DFT results

Compound	Space group	System	expt.	Theory	Remark	Result
In3Te	Pnma	(001) surface, 9.7 Å film	-	r²SCAN	doubtful: it includes the strain energy of another functional's geometry	specific surface energy 0.25 J/m²
TiIrZn2	F-43m	(1 1 0) facet, 6.5 Å thick	-	GGA-PBEsol	doubtful: the cell's symmetry or starting geometry may have kept it from a lower structure	DOS near EF (about ±0.2 eV) 0.818 states/eV per atom
strontium orthostannate (Sr2SnO4)	Cmce	Bi_Sn, 1 out of 4	undoped Sr2SnO4 (Cmce): optical gap = 4.6 eV (roughly, at an unstated temperature, by optical absorption)	r²SCAN+rVV10	-	calculated largest Eg near the Fermi energy 2.112 eV; calculated electronic gap between occupied and empty levels 0.303 eV
GeNO2	Pm	neutral Ge vacancy (site 1 of 2), 32-atom cell	-	DFT-LDA	-	total spin moment per cell 4 Bohr magnetons; highest spin magnetic moment among all atomic sites 0.834 Bohr magnetons
LaCoBN	P4/nmm	Al_B, 1 out of 8	-	mBEEF	doubtful: it includes the strain energy of another functional's geometry	ΔE_sub 0.90 eV
SrPbSe2	R-3m	neutral O_i, pure-element reservoirs, 28-atom supercell	-	r²SCAN	-	defect formation enthalpy ΔHf -0.98 eV
CaNb2Pt2	Fmmm	-	-	r²SCAN	-	DOS near EF (about ±0.4 eV) 0.864 states/eV per atom; arithmetic mean of the Voigt and Reuss shear moduli 24.29 GPa; aggregate Young's modulus Y (VRH) 68.63 GPa; Poisson's ratio (Voigt–Reuss–Hill average) 0.413; polycrystalline P-wave velocity 4.087 km/s; shear sound speed (polycrystalline) 1.575 km/s
NiGaSn	F-43m	In_Ga, 1 out of 8	-	r²SCAN+rVV10	-	DOS near EF (about ±0.4 eV) 0.327 states/eV per atom
AgGa2AsSe2	I-4m2	Zn_Ga, 1 out of 10	-	r²SCAN+D3(BJ)	-	ΔE_sub 0.49 eV
PbTe2	Pa-3	neutral V_Te, Pb-rich case, periodic cell with 24 atoms	-	r²SCAN	-	defect formation enthalpy ΔHf 0.46 eV
Hg4S3Se	Pmn21	-	-	GGA-PBEsol	-	ΔHf -0.22 eV atom⁻¹
Ca3La5Se8	R-3m	neutral V_Ca, supercell size: 32 atoms	-	mTASK	-	DOS near EF (about ±0.4 eV) 0.362 states/eV per atom
Nb2PdSi2	P4/mbm	(1 0 1) facet, 12.7 Å thick	-	GGA-PBEsol	-	specific surface energy 2.55 J/m²
ScSbSe	-	slab model of the (110) surface, ca. 11 Å thick, in the ordered crystal's own setting	-	HSE	-	DOS near EF (about ±0.2 eV) 0.318 states/eV per atom
ZrFeGa5	P4/mmm	-	-	r²SCAN+rVV10	-	DOS near EF (about ±0.4 eV) 0.368 states/eV per atom
Ta7Cr6	R-3m	-	-	GGA-PBEsol	without LO-TO splitting	highest phonon wavenumber at q = 0 (without LO–TO splitting) 331 cm-1
Cu2Ga4P2SeS3	C2	-	-	GGA-PBEsol	-	polycrystalline P-wave velocity 5.460 km/s; shear sound speed (polycrystalline) 2.954 km/s; θD^el 365.2 K
Fe4Rh5Zn	P4/mmm	(1 1 0) facet, 6.3 Å thick	-	HSEsol	-	DOS near EF (about ±0.2 eV) 0.308 states/eV per atom; spin polarisation of the electronic states near the Fermi level -47.18 %; highest spin magnetic moment among all atomic sites 3.694 Bohr magnetons
ZnTe	Pmmn	(010) surface, 13.2 Å film	ZnTe (cubic, F-43m): electron affinity = 3.53 eV (298 K)	r²SCAN	-	electron affinity χ 3.33 eV
Cs2CaI4	I4/mmm	Cl_I (2-fold site), 1 out of 20	-	r²SCAN	-	length of lattice vector a 6.167 Å; cell length c 19.01 Å; average nearest-neighbor distance at the doped site 2.627 Å; change in average atomic volume -0.303 %
Zr2AgSe4	I41/amd	Sb substituting for Ag, 1 in 4	-	HSE	-	DOS near EF (about ±0.4 eV) 0.465 states/eV per atom
Cd6S5Se	Pmmm	As_S (site 3 of 3), 1 out of 20	-	GGA-PBEsol	-	ΔE_sub 2.02 eV
Sn3GeS4Se4	P2/m	P_S (next to 3 Sn), 1 out of 8	-	HSE06+D3(BJ)	-	calculated largest Eg near the Fermi energy 0.403 eV; calculated electronic gap between occupied and empty levels 0.000 eV
MgCd2Se3	P-3m1	(10-10) facet, 13.7 Å thick	-	GGA-PBEsol	-	specific surface energy 0.63 J/m²
AgCuAsO4	I-4	Pb_Ag, 1 out of 4	-	GGA-PBEsol	-	total spin moment per cell 3 Bohr magnetons; highest spin magnetic moment among all atomic sites 0.466 Bohr magnetons
W2P3	C2/m	(0 0 1) facet, 7.6 Å thick	-	EV93	-	DOS near EF (about ±0.2 eV) 0.610 states/eV per atom
MoAlSb	-	slab model of the (100) surface, about 9 Å thick, with gallium in place of the outermost aluminum	-	GGA-PBEsol	-	DOS near EF (about ±0.2 eV) 0.762 states/eV per atom
rock salt lead telluride	Fm-3m	W_Pb, 1 out of 16	-	r²SCAN+rVV10	-	total spin moment per cell 4 Bohr magnetons; highest spin magnetic moment among all atomic sites 2.641 Bohr magnetons
CaAgAsO4	I-4	Sr substituting for Ca, 1 in 4	-	GGA-PBEsol	-	ΔE_sub 0.14 eV
PtNi5Al6	P4/mmm	-	-	HSE12s	-	DOS near EF (about ±0.4 eV) 0.281 states/eV per atom
CsAuH3	I4/mmm	-	-	GGA-PBEsol	-	average volume per atom 17.3 Å3/atom
Sr2Bi3	C2/m	-	-	r²SCAN	-	length of lattice vector a 9.211 Å; cell length b 9.675 Å; cell length c 4.599 Å